DFT results

compound & space group & system & theory & remark & static dielectric constant & experiment \\
\hline
perovskite bismuth indate & Pna2_1 & +2.4% biaxial strain in the (001) plane & r2SCAN+D4 & - & 48.9 & BiInO3 (Pnma): static permittivity = 45 (film, impedance analyser) \\
Zn2LiNaCs2O4 & Cm & - & DFT-r2SCAN & - & 11.8 & - \\
Rb2Ca2SbBi & P4mm & -1.5% uniaxial strain along [100] & DFT-r2SCAN & - & 10.6 & - \\
V2LuLaO8 & I-4m2 & +0.5% biaxial strain in the (001) plane & DFT-PBEsol & - & 13.2 & - \\
RbCsGeBr3Cl & I4mm & - & DFT-PBEsol & doubtful & 29.9 & - \\
Rb4H2O2BrCl & Pm & - & DFT-r2SCAN & - & 6.0 & - \\
TiCu2BaS3Se & P1 & - & DFT-PBEsol & doubtful & 13.5 & - \\
andalusite (Al2SiO5) & - & - & DFT-r2SCAN & - & 7.0 & static permittivity = 8.28 (andalusite) \\
TaSrF7 & P2_1/m & - & DFT-PBEsol & - & 9.5 & - \\
Ca2KCsSb2 & P4mm & - & DFT-PBEsol & - & 13.0 & - \\
Rb2TiBr6 (rubidium hexabromotitanate(IV)) & I4/m & - & DFT-PBEsol & - & 9.9 & - \\
La2SrSe2F4 & I4/mmm & - & DFT-PBEsol & doubtful & 14.8 & - \\
CdMgO2 & R3m & at 2 GPa & SOGGA & doubtful & 8.7 & - \\
AgK3O2 & Ibam & - & DFT-PBEsol & - & 8.5 & - \\
InMg2NaSe4 & I-42m & - & DFT-PBEsol & - & 7.8 & - \\
TiSiC2 & Cm & - & DFT-PBEsol & doubtful & 19.5 & - \\
ilmenite-type zinc metatitanate & - & - & DFT-PBEsol & - & 26.0 & static permittivity = 21 (ilmenite, ceramic, microwave, about 10 GHz) \\
α-silicon nitride & - & +3% biaxial strain in the (11-20) plane & DFT-PBEsol & - & 8.5 & unstrained Si3N4 (α, P31c): static permittivity = 7.68 (CVD, at 35 GHz, density 3.15 g/cm3) \\
InAlO2 & I4mm & +2% uniaxial strain along [110] & DFT-PBEsol & - & 10.3 & - \\
Zn5MgO6 & P-3m1 & at 3 GPa & DFT-r2SCAN & - & 19.3 & - \\
MgIn2S4 (magnesium indium sulfide) & I-42m & on the lattice of MgIn2Se4 & DFT-PBEsol & - & 9.0 & - \\
Ga2Na2SeTe3 & C2 & - & DFT-r2SCAN & - & 9.3 & - \\
Lu2Sn2O7 (lutetium stannate) & C2/m & - & r2SCAN+D3(BJ)-ATM & - & 13.8 & - \\
ZnLiRbS2 & C2/c & - & DFT-r2SCAN & - & 8.8 & - \\